Simulation summary

Rb2SrBr4 (I4/mmm) by DFT-HSE06 → theoretical band gap 5.11 eV
triclinic Sb2C6AsF9 (P1) by r2SCAN+rVV10 → theoretical band gap 0.08 eV
monoclinic SrPbAu4S4 (C2) by optB86b-vdW → theoretical band gap 1.55 eV
monoclinic aluminium orthoborate (C2/c) by r2SCAN0 → theoretical band gap 10.23 eV
monoclinic Ag2HfTe3 (C2/m) by DFT-HSE06 → theoretical band gap 1.05 eV
triclinic Mg2Be5Se2I10 (P1) by DFT-r2SCAN → theoretical band gap 3.94 eV
orthorhombic dilithium selenide (Pnma) by DFT-HSE06 → theoretical band gap 4.09 eV
triclinic AlCrVO7 (P1) by r2SCAN+U → theoretical band gap 2.91 eV
triclinic Be9B40 (P1) by DFT-r2SCAN → theoretical band gap 0.97 eV
monoclinic lithium titanosilicate (C2/c) by DFT-HSE06 → theoretical band gap 4.57 eV
YMgTl (F-43m) by HSE06 with spin-orbit coupling → theoretical band gap 0.38 eV
orthorhombic thallium(I) orthovanadate (Imm2) by DFT-r2SCAN → theoretical band gap 2.81 eV
tetragonal V2OBr2 (I4/mmm) by r2SCAN+U+rVV10 → theoretical band gap 1.51 eV
WC-type ZrS (P-6m2) by HSEsol → theoretical band gap 0.00 eV; vs measured: ZrS (NaCl type, Fm-3m): band gap = 0 eV (a metal, no gap)
ThPt2B2C (I4/mmm) by DFT-r2SCAN → theoretical band gap 0.00 eV; vs measured: band gap = 0 eV (LuNi2B2C type, a metal, no gap)
orthorhombic EuIr2B2 (Fddd) by DFT-PBE → theoretical band gap 0.00 eV
MgBeSiO4 (I-4) by DFT-r2SCAN → theoretical band gap 5.86 eV
monoclinic WSb2O6 (P21/c) by DFT-PBE → theoretical band gap 0.00 eV; vs measured: WSb2O6 (P-1): band gap = 2.38 eV (nanostructure, UV-vis absorption edge of a suspension)
tetragonal ThCo2Si2 (I4/mmm) by DFT-r2SCAN → theoretical band gap 0.00 eV
trigonal SrCu2Te2 (P-3m1) by DFT-HSE06 → theoretical band gap 1.77 eV
orthorhombic silver copper selenide (P212121) by DFT-r2SCAN → theoretical band gap 0.00 eV
Mn2Mo3O8 (P63mc) by r2SCAN+U → theoretical band gap 1.98 eV
SrHgOS (P63mc) by DFT-HSE06 → theoretical band gap 1.85 eV
rhombohedral BiAs3Te6 (R-3m) by DFT-HSE06 → theoretical band gap 0.58 eV